Simulation summary

| compound | symmetry | case | lab value | functional | remark | result |
|---|---|---|---|---|---|---|
| SrAu$_2$Si$_2$ | I4/mmm | - | - | LAK | - | electronic density of states near the Fermi level (within about 0.2 eV) 0.292 states/eV per atom |
| rock-salt LaSe | Fm-3m | - | - | PBE+D3(BJ) | - | electronic density of states near the Fermi level (within about 0.2 eV) 0.601 states/eV per atom; mean Fermi velocity ⟨v$_F$⟩ 6.821 10⁵ m/s |
| Sc$_3$AlC | Pm-3m | in the Ti$_3$AlC lattice | - | r²SCAN | doubtful | electronic density of states near the Fermi level (within about 0.2 eV) 0.152 states/eV per atom |
| Mg$_2$FeF$_6$ | Fm-3m | - | - | PBEsol | - | electronic density of states near the Fermi level (within about 0.2 eV) 0.845 states/eV per atom; spin polarisation of the electronic states near the Fermi level -93.33 %; largest atomic spin magnetic moment 3.519 Bohr magnetons |
| CsCl-type RuSi | - | uniaxial strain ε = -0.75% along [110] | - | PBE | doubtful | electronic density of states near the Fermi level (within about 0.2 eV) 0.137 states/eV per atom |
| Hf$_3$WAl$_2$C$_2$ | P3m1 | - | - | PBE | - | electronic density of states near the Fermi level (within about 0.2 eV) 0.305 states/eV per atom |
| TiRu$_2$Al | P4/mmm | - | - | BLYP | - | electronic density of states near the Fermi level (within about 0.2 eV) 0.568 states/eV per atom; mean Fermi velocity ⟨v$_F$⟩ 4.414 10⁵ m/s |
| Zr2Si | I4/mcm | - | - | r²SCAN | - | electronic density of states near the Fermi level (within about 0.2 eV) 0.439 states/eV per atom; Drude ħω_p (rms average over x, y and z) 3.545 eV; unscreened plasma energy in the basal plane 2.808 eV; unscreened plasma frequency along c 4.682 eV; product of resistivity and electron mean free path, averaged over directions 19.38 10⁻¹⁶ Ω m²; ab-plane ρ × λ 27.93 10⁻¹⁶ Ω m² |
| W | Im-3m | - | - | RPBE | - | electronic density of states near the Fermi level (within about 0.2 eV) 0.441 states/eV per atom; mean Fermi velocity ⟨v$_F$⟩ 8.168 10⁵ m/s |
| AlB2-type ZrB$_2$ | - | - | shear modulus = 220 GPa (ceramic, >95% dense), Young's modulus = 500 GPa (ceramic, 298 K, hot-pressed, transverse direction, some anisotropy, pulse-echo), C11 = 567.8 GPa (single crystal, 300 K), C12 = 57 GPa (hexagonal), C13 = 121 GPa (hexagonal) | PBEsol | - | electronic density of states near the Fermi level (within about 0.2 eV) 0.098 states/eV per atom; Voigt–Reuss–Hill shear modulus 244.1 GPa; E$_{Hill}$ 552.6 GPa; C$_{11}$ 589.4 GPa; C$_{12}$ 54.43 GPa; C$_{13}$ 128.7 GPa |
| Pb | Fm-3m | - | shear modulus = 5.4 GPa, Young's modulus = 16 GPa (fcc, 298 K), C11 = 49.5 GPa (single crystal, 298 K, adiabatic), C12 = 40.9 GPa (single crystal, 293 K, adiabatic, vibrating rod resonance) | PBE | - | electronic density of states near the Fermi level (within about 0.2 eV) 0.514 states/eV per atom; mean Fermi velocity ⟨v$_F$⟩ 13.74 10⁵ m/s; Voigt–Reuss–Hill shear modulus 11.59 GPa; E$_{Hill}$ 31.73 GPa; C$_{11}$ 49.03 GPa; C$_{12}$ 36.16 GPa |
| θ-TaN | P-6m2 | pressurized to 12 GPa | - | r²SCAN | - | electronic density of states near the Fermi level (within about 0.2 eV) 0.026 states/eV per atom |
| LaCo$_2$B$_2$ | I4/mmm | uniaxial strain ε = +2% along [001] | - | PBEsol | - | electronic density of states near the Fermi level (within about 0.2 eV) 0.441 states/eV per atom; Drude ħω_p (rms average over x, y and z) 3.887 eV; unscreened plasma energy in the basal plane 3.625 eV; unscreened plasma frequency along c 4.365 eV; product of resistivity and electron mean free path, averaged over directions 13.62 10⁻¹⁶ Ω m²; ab-plane ρ × λ 15.30 10⁻¹⁶ Ω m² |
| PbGe | F-43m | on the lattice of SnGe | - | PBE | - | electronic density of states near the Fermi level (within about 0.2 eV) 0.137 states/eV per atom |
| YNi$_2$Si$_2$ | I4/mmm | in the YPd$_2$Si$_2$ lattice | - | PBEsol | - | electronic density of states near the Fermi level (within about 0.2 eV) 0.690 states/eV per atom |
| face-centered cubic Pd | - | uniaxial strain ε = +1.2% along [001] | unstrained Pd (Fm-3m): plasma energy = 6.5 eV (crystalline, Drude range up to 0.16 eV, damping 0.16 eV, optical), plasma energy = 6.5 eV (crystalline, Drude fit) | r²SCAN | - | electronic density of states near the Fermi level (within about 0.2 eV) 2.057 states/eV per atom; mean Fermi velocity ⟨v$_F$⟩ 2.916 10⁵ m/s; Drude ħω_p (rms average over x, y and z) 7.248 eV; unscreened plasma energy in the basal plane 7.244 eV; unscreened plasma frequency along c 7.255 eV; product of resistivity and electron mean free path, averaged over directions 4.479 10⁻¹⁶ Ω m² |
| PtAl | I4$_1$/amd | - | - | PBEsol | - | electronic density of states near the Fermi level (within about 0.2 eV) 0.194 states/eV per atom; mean Fermi velocity ⟨v$_F$⟩ 9.931 10⁵ m/s; Drude ħω_p (rms average over x, y and z) 5.987 eV; unscreened plasma energy in the basal plane 6.581 eV; unscreened plasma frequency along c 4.571 eV; product of resistivity and electron mean free path, averaged over directions 14.21 10⁻¹⁶ Ω m² |
| CaScSiH | P-6m2 | - | - | LDA | - | electronic density of states near the Fermi level (within about 0.2 eV) 0.161 states/eV per atom; mean Fermi velocity ⟨v$_F$⟩ 4.105 10⁵ m/s; Voigt–Reuss–Hill shear modulus 29.78 GPa; E$_{Hill}$ 77.40 GPa; isotropic Poisson ratio (VRH) 0.299; longitudinal sound velocity v$_l$ (polycrystalline) 6.268 km/s |
| α-Sn | Fd-3m | -3% biaxial strain in (001), no Poisson relaxation | - | LDA | - | electronic density of states near the Fermi level (within about 0.2 eV) 0.033 states/eV per atom; ΔE vs. the undeformed cell 20.90 meV/atom; avg. in-plane stress (+ = tension) -3.528 GPa |
| fluorite-type ScH$_2$ | - | - | - | r²SCAN | - | electronic density of states near the Fermi level (within about 0.2 eV) 0.223 states/eV per atom; mean Fermi velocity ⟨v$_F$⟩ 5.922 10⁵ m/s; Drude ħω_p (rms average over x, y and z) 4.840 eV; product of resistivity and electron mean free path, averaged over directions 12.67 10⁻¹⁶ Ω m² |
| NiCuAl | P3m1 | - | - | PBE | - | electronic density of states near the Fermi level (within about 0.2 eV) 0.539 states/eV per atom; mean Fermi velocity ⟨v$_F$⟩ 4.845 10⁵ m/s |
| Ag | Fm-3m | -0.75% isotropic strain within the (001) plane | - | r²SCAN | doubtful | electronic density of states near the Fermi level (within about 0.2 eV) 0.258 states/eV per atom |
| blue gold (AuIn$_2$) | - | -1% isotropic strain within the (001) plane | - | PW91 | - | electronic density of states near the Fermi level (within about 0.2 eV) 0.339 states/eV per atom; mean Fermi velocity ⟨v$_F$⟩ 11.72 10⁵ m/s |
| CuAg$_2$Sn | Fm-3m | - | - | WC | - | electronic density of states near the Fermi level (within about 0.2 eV) 0.214 states/eV per atom; mean Fermi velocity ⟨v$_F$⟩ 11.95 10⁵ m/s |
| cubic Laves phase LaAl2 | Fd-3m | - | - | PBEsol | - | electronic density of states near the Fermi level (within about 0.2 eV) 0.641 states/eV per atom; Drude ħω_p (rms average over x, y and z) 3.720 eV; product of resistivity and electron mean free path, averaged over directions 15.75 10⁻¹⁶ Ω m² |
| TiNbAl$_2$ | I4/mmm | - | - | r²SCAN | - | electronic density of states near the Fermi level (within about 0.2 eV) 0.598 states/eV per atom; mean Fermi velocity ⟨v$_F$⟩ 4.300 10⁵ m/s; Drude ħω_p (rms average over x, y and z) 4.737 eV; unscreened plasma energy in the basal plane 4.619 eV; unscreened plasma frequency along c 4.965 eV; product of resistivity and electron mean free path, averaged over directions 11.48 10⁻¹⁶ Ω m² |
| L12 ScGa$_3$ | Pm-3m | -2.25% biaxial strain in (111), no Poisson relaxation | - | r²SCAN | - | electronic density of states near the Fermi level (within about 0.2 eV) 0.396 states/eV per atom; Drude ħω_p (rms average over x, y and z) 6.978 eV; unscreened plasma energy in the basal plane 6.888 eV; unscreened plasma frequency along c 7.155 eV; product of resistivity and electron mean free path, averaged over directions 9.687 10⁻¹⁶ Ω m²; ab-plane ρ × λ 10.01 10⁻¹⁶ Ω m² |
| ZrTiN$_2$ | R-3m | - | - | r²SCAN | - | electronic density of states near the Fermi level (within about 0.2 eV) 0.393 states/eV per atom; mean Fermi velocity ⟨v$_F$⟩ 6.804 10⁵ m/s |
| Al$_2$PAs | R-3m | - | - | PBEsol | - | electronic density of states near the Fermi level (within about 0.2 eV) 0.312 states/eV per atom; mean Fermi velocity ⟨v$_F$⟩ 7.204 10⁵ m/s; Voigt–Reuss–Hill shear modulus 49.07 GPa; E$_{Hill}$ 126.2 GPa; C$_{11}$ 161.3 GPa; C$_{12}$ 63.83 GPa |
| Al | Fm-3m | pressurized to 10 GPa | - | r²SCAN | - | electronic density of states near the Fermi level (within about 0.2 eV) 0.312 states/eV per atom; mean Fermi velocity ⟨v$_F$⟩ 15.85 10⁵ m/s |
| RhO$_2$ | P4$_2$/mnm | pressurized to 6 GPa | - | r²SCAN | - | electronic density of states near the Fermi level (within about 0.2 eV) 0.590 states/eV per atom; Drude ħω_p (rms average over x, y and z) 3.780 eV; unscreened plasma energy in the basal plane 3.974 eV; unscreened plasma frequency along c 3.359 eV; product of resistivity and electron mean free path, averaged over directions 10.95 10⁻¹⁶ Ω m²; ab-plane ρ × λ 10.43 10⁻¹⁶ Ω m² |
| WNi | Pm-3m | in the WMo lattice | - | r²SCAN | - | electronic density of states near the Fermi level (within about 0.2 eV) 1.571 states/eV per atom; mean Fermi velocity ⟨v$_F$⟩ 2.643 10⁵ m/s; spin polarisation of the electronic states near the Fermi level -10.57 %; largest atomic spin magnetic moment 0.085 Bohr magnetons |